First-principles data

r²SCAN run on potassium niobium oxide (KNbO3) (P4mm, No. 99), -1.5% [110] uniaxial strain finished: volume = 12.9 Å^3/atom; vs experiment: unstrained KNbO3 (P4mm): volume 12.98 Å³/atom (diffraction)